[r²SCAN+SOC] Ru2RhNiAl4 (space group Pmm2), -2% uniaxial strain along [100]: volume = 12.8 Å³ per atom
[DFT-LDA] cubic diamond (C): volume = 5.5 Å³ per atom; vs experimental value: volume 5.67 Å³/atom (313 K, diffraction)
[HSE] α-PtTi, under uniaxial strain of +4.5% in the [001] direction: volume = 15.6 Å³ per atom; vs experimental value: unstrained PtTi (Pm-3m): volume 16.26 Å³/atom (diffraction)
[N12] CMgN2 (space group No. 166): volume = 10.6 Å³ per atom
[r²SCAN] NbPt4 (space group No. 87): volume = 15.6 Å³ per atom
[r²SCAN+SOC] HfMo2N2Ti (space group No. 6): volume = 12.7 Å³ per atom
[r²SCAN] open-framework Si (Si24) (space group No. 63), under uniaxial strain of -1.6% in the [010] direction: volume = 21.5 Å³ per atom; vs experimental value: unstrained Si (Fd-3m): volume 20.02 Å³/atom (300 K, diffraction)
[WC] GaNSc2Zr (space group No. 123): volume = 16.5 Å³ per atom
[SOGGA] Ca2O6ScTa (space group No. 123): volume = 12.8 Å³ per atom
[GGA-PBEsol] MoN2Ti2V (space group No. 44), under uniaxial strain of -2% in the [001] direction: volume = 11.6 Å³ per atom
[HSE] Mg2O3V (space group No. 71): volume = 9.5 Å³ per atom
[HSE] ordered Rb0.25Li1.75O (space group No. 215): volume = 10.5 Å³ per atom
[TPSS] Ca3GaO (space group Pm-3m): volume = 22.1 Å³ per atom
[GGA-PBEsol] half-Heusler FeSbTa (space group No. 216), +1.6% (111) biaxial strain: volume = 17.3 Å³ per atom
[OFR2] NbScSn (space group No. 129): volume = 21.2 Å³ per atom
[BEEF-vdW] S6TaTiZr (space group No. 156) (remark: doubtful: it relaxed to a cell whose proportions differ from the given one's by over 8%): volume = 22.2 Å³ per atom
[HSE] Ge7Pb (space group No. 121): volume = 24.9 Å³ per atom
[r²SCAN+rVV10] Ag2AuMnS4 (space group No. 121): volume = 21.2 Å³ per atom
[DFT-LDA] As2Ga4InSb3 (space group No. 44), -1% (001) biaxial strain: volume = 26.3 Å³ per atom
[HSE] Ba3HfO9TiZr (space group No. 156), -1% (0001) biaxial strain: volume = 13.7 Å³ per atom
[mBEEF] HfTiAu2 (space group P4mm), at 7.5 GPa: volume = 16.8 Å³ per atom
[r²SCAN] Br6MnPt (space group No. 148) (remark: not the ground state): volume = 26.5 Å³ per atom
[TM] MgMoS4 (space group P2/c): volume = 20.0 Å³ per atom
[vdW-DF3-opt2] SnTi3Zn2 (space group No. 123): volume = 16.4 Å³ per atom
[vdW-DF3-opt1] AlHKSb (space group No. 160), +1% (0001) biaxial strain: volume = 25.6 Å³ per atom
[GGA-PBEsol] VMoF6 (space group R-3), +0.75% uniaxial strain along [11-20]: volume = 13.4 Å³ per atom
[HSE03+SOC] CdPdScZn (space group No. 216): volume = 17.6 Å³ per atom
[r²SCAN] B11 CuTi, -3% (110) biaxial strain: volume = 13.5 Å³ per atom; vs experimental value: unstrained CuTi (P4/nmm): volume 14.22 Å³/atom (diffraction)
[r²SCAN] Y4NO3 (space group Pm-3m): volume = 14.0 Å³ per atom
[SevenNet-0 (machine-learned potential)] Ti3Ir2CuGa2Al (space group Amm2): volume = 14.9 Å³ per atom
[r²SCAN] Cd2SnSiBi4 (space group I-42m): volume = 35.9 Å³ per atom
[PET-MAD-S 1.6 (machine-learned potential)] Pb3SiGe4 (space group Pmm2): volume = 29.1 Å³ per atom